Simulation summary

| compound | space group | system | lab value | method | theoretical band-gap energy [eV] |
|---|---|---|---|---|---|
| wurtzite InP | P63mc | (10-10) surface, 7.2 Å film | InP (P63mc): band gap = 1.42 eV (nanostructure, 300 K, photoluminescence) | HSE06 | 1.92 |